How well do first-principles methods describe Cr5Al8 (R3m)?

Lattice constant c
- calculated, PBEsol: 7.673 Å
- experiment: 7.93 Å (D8_10 type)

Volume
- calculated, r2SCAN: 14.91 Å³/atom
- experiment: 14.25 Å³/atom (diffraction)